DFT results

When Rh [R-3m] is calculated with GGA-PBEsol, the average volume per atom is 13.5 Å³/atom. When Rh (Fm-3m) is measured, the volume is 13.75 Å³/atom (diffraction).

When Sr6SiGeO2 [Imm2] is calculated with r²SCAN, the average volume per atom is 25.7 Å³/atom.

When Ca2CoPt3 [R-3m] is calculated with GGA-PBEsol (remark: not the ground state), the average volume per atom is 17.4 Å³/atom.

We ran GFN1-xTB (tight binding) on InGaAlP3 [P3m1] (biaxial ε∥ = +1.5%, (0001) plane) and found that its average volume per atom is 23.7 Å³/atom.

We ran GGA-PBEsol on Cd5S4Se [R3m] (at 6 GPa) and found that its average volume per atom is 23.3 Å³/atom.

We ran GGA-PBEsol on Mg2PbZnSe4 [I-42m] and found that its average volume per atom is 27.7 Å³/atom.

When RhPdZnGa [P4mm] is calculated with BEEF-vdW, the average volume per atom is 14.5 Å³/atom.

When VTe2 [P-3m1] is calculated with r2SCAN+D3(BJ), the average volume per atom is 25.6 Å³/atom. Measurements on VTe2 (C2/m) find a volume of 24.47 Å³/atom (diffraction).